Calculated properties

Ta3W3N4 (P4mm) | PBEsol | heat of formation: -0.8 eV per atom
zinc-blende indium nitride, uniaxial strain ∥ [110]: +1.5% | PBEsol | volume per atom: 16 Å3/atom; vs experiment: unstrained InN (P63mc): volume 15.39 Å³/atom (diffraction)
tetragonal FeTi2CSn (P4/mmm, tetragonal) | PBE (remark: not the ground state) | volume per atom: 14 Å3/atom
Ga2B3N4As (Imm2) | LDA | effective mass of electrons: 0.44 m_0
Cu2SiO4 (I41/amd) | SevenNet-l3i5 (machine-learned potential) | heat of formation: -1.4 eV per atom
rhombohedral VCo3GeSi3 (R3, rhombohedral) | MACE-MPA-0 (machine-learned potential) | volume per atom: 12 Å3/atom
orthorhombic TaWCN (Pmm2, orthorhombic), uniaxial strain ∥ [001]: +1.5% | PBE | distance from Ta to its farthest first-shell neighbor: 2.267 Å | mean lateral strain ε_lat: -0.322 %
PtPd (Fd-3m) | LDA (remark: doubtful: it includes the strain energy of another functional's geometry) | total energy with respect to the R-3m-ordered phase: 0.352 meV per atom